* HfZr2SiO8 [C2/m, #12], -2% uniaxial strain along [100]: MS2 directionally averaged hole effective mass (harmonic mean) 2.612 m0, strain energy per atom 2.209 meV per atom, uniaxial stress (tension positive) -2.898 GPa
* In3GaN4 [Pm], +0.75% biaxial strain in the (001) plane: PBE computed VBM–CBM gap 0.00 eV
* ordered Cd0.5Hg0.5Se0.25S0.25Te0.5 [Pmm2, #25], -1.5% biaxial strain in the (010) plane: PBE+D4 strain energy per atom 2.984 meV per atom, average in-plane stress (tensile positive) -1.006 GPa
* MnTi2O4 [Fd-3m, #227], +0.5% uniaxial strain along [110]: TPSS net magnetization 0.47 μB per atom
* Hf3Ta2 [P3m1, #156]: LDA (remark: doubtful: it includes the strain energy of another functional's geometry) formation enthalpy 0.21 eV per atom
* cubic GeTiO3: LAK bulk elastic modulus 187 GPa
* Pb2BiTaO6 [Amm2, #38]: PBEsol volume 16.6 Å^3/atom
* orthorhombic bismuth metasilicate [Cmc21, #36]: PBE cell parameter a 15.45 Å, b 5.565 Å, c 5.416 Å, density 7.506 g/cm³, average nearest-neighbour interatomic distance 1.914 Å [observed: a = 15.19, c = 5.314 Å (on the paper's own axes)]
* ordered LaScSn0.5Si0.5 [I4mm, #107], -0.5% biaxial strain in the (001) plane: PBEsol computed VBM–CBM gap 0.00 eV
* HfSiO4 [Cmmm]: PBE (remark: without LO-TO splitting) highest phonon wavenumber at q = 0 (without LO–TO splitting) 831 cm⁻¹ [observed: HfSiO4 (I41/amd): highest zone-centre phonon = 1018 cm⁻¹ (Raman spectroscopy)]
* ordered Zr0.5Ti0.5Ni [Pm, #6]: PET-OMat-S (machine-learned potential) (remark: doubtful) formation enthalpy -0.40 eV per atom
* LiPtGa2 [Fm-3m, #225]: PBEsol lowest ω_opt(Γ) (< 0 if imaginary) 136.0 cm⁻¹
* W2MoSi6 [C222], -0.5% uniaxial strain along [001]: MACE-MPA-0 (machine-learned potential) volume 13.4 Å^3/atom
* CaMg2Sb2 [P-3m1, #164], +2.4% uniaxial strain along [1-100]: PBE lowest ω_opt(Γ) (< 0 if imaginary) 73.10 cm⁻¹
* ordered Sn0.25Si0.75O2 [P2/m, #10]: GW (G₀W₀@PBE) computed VBM–CBM gap 4.95 eV
* K2MgZrO4 [F-43m, #216]: PBE volume 22.3 Å^3/atom
* Sr2TiNbO6 [P4/mmm, #123], +1.2% biaxial strain in the (110) plane: WC volume 12.7 Å^3/atom
* Ba3Ti2SnO9 [Pmm2, #25], +0.8% uniaxial strain along [100]: SevenNet-0 (machine-learned potential) strain energy per atom 0.540 meV per atom, uniaxial stress (tension positive) 1.550 GPa
* InBAsP [Pmm2, #25]: PBE density 4.955 g/cm³, average nearest-neighbour interatomic distance 2.223 Å, cell parameter a 3.629 Å, b 3.736 Å, c 5.723 Å, mean distance between the boron site and the 4 closest atoms 2.138 Å
* MnZnTe2 [P-4m2, #115]: MACE-MPA-0 (machine-learned potential) volume 31.3 Å^3/atom
* CaIn2Si2 [P4mm, #99], +1% biaxial strain in the (001) plane: PBE+D3 strain energy per atom 1.613 meV per atom, average in-plane stress (tensile positive) 0.943 GPa
* B-tantalum(V) oxide, +1.5% biaxial strain in the (010) plane: r2SCAN+rVV10 computed lowest direct band-gap energy E_dir 3.635 eV [observed: unstrained Ta2O5 (Amm2): band gap = 4.0 eV (powder, diffuse reflectance)]
* EuAu4As4P2 [C2/c]: PBE+U max. atomic spin moment m_s 6.760 μ_B
* 1T-hafnium disulphide [P-3m1, #164]: r2SCAN effective mass of electrons 0.59 m0
* GeSi2 [Cm], at 2 GPa: PBE largest Si–ligand distance in the first coordination shell 2.418 Å, volume change -2.355 %
* LiInHf2O6 [Pmm2, #25], at 6 GPa: PBEsol (remark: doubtful) directionally averaged hole effective mass (harmonic mean) 2.304 m0
* NaPt3B [P6/mmm, #191]: PBE volume 15.1 Å^3/atom [observed: volume = 14.67 Å³/atom (diffraction)]
* cubic NaTaO3 [Pm-3m], +3% biaxial strain in the (001) plane: r2SCAN volume 12.9 Å^3/atom [observed: unstrained NaTaO3 (Pm-3m): volume = 12.15 Å³/atom (diffraction)]
* alpha-berlinite (aluminum orthophosphate): HSE06@PBE computed VBM–CBM gap 7.37 eV [observed: AlPO4 (phase not stated): optical gap = 8.1 eV]
* Ba2LaTaO6 [R-3, #148]: PBEsol density 7.168 g/cm³, average nearest-neighbour interatomic distance 2.181 Å, cell parameter a 6.136 Å, c 14.72 Å, mean distance between the lanthanum site and the 6 closest atoms 2.369 Å
* Ba2SnTiO6 [P4/mmm, #123], -1.5% biaxial strain in the (110) plane: PBEsol cell parameter a 5.719 Å, c 4.012 Å, density 6.800 g/cm³, average nearest-neighbour interatomic distance 2.149 Å, smallest first-neighbour distance of tin 2.006 Å, largest Sn–ligand distance in the first coordination shell 2.103 Å
* ordered Hf0.25Zr0.25Ti0.5Si [Pm, #6], -1.5% uniaxial strain along [010]: PBEsol volume 15.8 Å^3/atom